Computed values

Task: estimate the GGA-PBEsol result for perovskite SrIrO<sub>3</sub>.
Answer: formation energy per atom -1.68 eV/atom

Task: estimate the BEEF-vdW result for ZrNbCAs in P-3m1 (remark: doubtful: it includes the strain energy of another functional's geometry).
Answer: formation energy per atom -0.86 eV/atom

Q: What does LDA give for monoclinic Ag4 In5 in C2/m, #12 (remark: doubtful: it includes the strain energy of another functional's geometry)?
A: The formation energy per atom is 0.01 eV/atom.

Task: estimate the r²SCAN result for tetragonal Ge1 O8 Si1 Zr2 in I-4m2, #119.
Answer: formation energy per atom -3.14 eV/atom

Task: estimate the GGA-PBEsol result for trigonal Co2 Ga3 in P-3m1, #164.
Answer: formation energy per atom -0.30 eV/atom

Q: What does PET-OMat-S (machine-learned potential) give for tetragonal Nb4 Ni1 Pt3 Si8 in I-42m, #121?
A: The formation energy per atom is -0.52 eV/atom.

Task: estimate the MACE-MPA-0+D3(BJ) (machine-learned potential) result for a 2D slab of monoclinic Hf2 S2 Se4 Zr1 in C2/m, #12 (1-layer-thick film).
Answer: formation energy per atom -1.37 eV/atom

Q: What does HSE give for tetragonal B2 Fe2 La3 N3 in I4/mmm, #139 (remark: doubtful: it includes the strain energy of another functional's geometry)?
A: The formation energy per atom is -0.89 eV/atom.

Q: What does vdW-DF-cx give for B2 PtAl in Pm-3m (remark: doubtful: it includes the strain energy of another functional's geometry)?
A: The formation energy per atom is -0.93 eV/atom.
Experimentally, PtAl (P213) has a formation enthalpy of -199.9 kJ/mol (quoted from the de Boer and Pretorius compilations).

Q: What does r²SCAN+rVV10 give for triclinic Hf2 S7 Se1 Sn1 Zr1 in P1, #1?
A: The formation energy per atom is -1.47 eV/atom.

Task: estimate the PET-OMat-S (machine-learned potential) result for cubic In1 Sc1 Y1 Zn1 in F-43m, #216.
Answer: formation energy per atom -0.42 eV/atom

Q: What does rev-vdW-DF2 give for monoclinic Cd1 Li2 Se2 Si1 Te2 in C2, #5?
A: The formation energy per atom is -0.65 eV/atom.

Task: estimate the r²SCAN+SOC result for tetragonal Au2 Ga2 Y1 in P4/nmm, #129 (remark: doubtful: it includes the strain energy of another functional's geometry).
Answer: formation energy per atom -0.70 eV/atom

Q: What does SCAN+rVV10 give for monoclinic S8 V5 in C2/m, #12 (remark: doubtful: it includes the strain energy of another functional's geometry)?
A: The formation energy per atom is -1.24 eV/atom.

Q: What does r²SCAN+rVV10 give for tetragonal Fe<sub>2</sub>B (remark: doubtful: it includes the strain energy of another functional's geometry)?
A: The formation energy per atom is -0.24 eV/atom.
When it is measured, the formation enthalpy is -71.2 kJ/mol (tetragonal).

Q: What does r²SCAN+rVV10 give for triclinic Cl7 Ga2 I1 Y2 in P1, #1?
A: The formation energy per atom is -1.93 eV/atom.

Q: What does SCAN give for ZrNbFe2As2 in Pmn21 (remark: doubtful: it includes the strain energy of another functional's geometry)?
A: The formation energy per atom is -0.60 eV/atom.

Q: What does r²SCAN give for LaCrF6 in Fm-3m?
A: The formation energy per atom is -3.72 eV/atom.

Task: estimate the OFR2 result for Ti3Ga2O in P4132 (remark: doubtful: it includes the strain energy of another functional's geometry).
Answer: formation energy per atom -1.29 eV/atom

Q: What does MS1 give for tetragonal C1 Sb2 Sc2 Y2 in I4/mmm, #139 (remark: doubtful: it includes the strain energy of another functional's geometry)?
A: The formation energy per atom is -0.99 eV/atom.

Q: What does rVV10 give for tetragonal perovskite SnTiO<sub>3</sub>?
A: The formation energy per atom is -2.50 eV/atom.

Q: What does SCAN give for OsInO4 in P21/c (remark: doubtful: it includes the strain energy of another functional's geometry)?
A: The formation energy per atom is -1.35 eV/atom.

Task: estimate the rVV10 result for hexagonal Se1 Te1 Zr1 in P6<sub>3</sub>mc, #186.
Answer: formation energy per atom -1.07 eV/atom

Task: estimate the HSE result for Lu2Sc2InN5 in C2.
Answer: formation energy per atom -1.55 eV/atom

Task: estimate the GGA-PBEsol result for Ag3Br2Cl3 in Cm.
Answer: formation energy per atom -0.42 eV/atom

Task: estimate the r²SCAN result for tetragonal C1 N1 Nb1 Ti1 in I4<sub>1</sub>md, #109.
Answer: formation energy per atom -1.26 eV/atom

Q: What does PET-OMat-S (machine-learned potential) give for hexagonal Co1 Ga2 Ti6 in P-62m, #189?
A: The formation energy per atom is -0.38 eV/atom.

Task: estimate the HSE result for hexagonal Ir1 La1 Zn1 in P-62m, #189 (remark: doubtful: it includes the strain energy of another functional's geometry).
Answer: formation energy per atom -0.68 eV/atom

Q: What does GGA-PBEsol give for monoclinic Pb4 S7 Se1 Ta4 in Cm, #8?
A: The formation energy per atom is -0.92 eV/atom.

Q: What does HSE06+D3(BJ) give for a 2D slab of monoclinic Hf4 S4 Se6 Zr1 in Cm, #8 (1-layer-thick film) (remark: doubtful: it includes the strain energy of another functional's geometry)?
A: The formation energy per atom is -1.52 eV/atom.

Task: estimate the SevenNet-l3i5 (machine-learned potential) result for CsCl-type SmTl.
Answer: formation energy per atom -0.40 eV/atom

Q: What does PET-OMat-S (machine-learned potential) give for tetragonal Rh1 Ti2 in I4/mmm, #139?
A: The formation energy per atom is -0.61 eV/atom.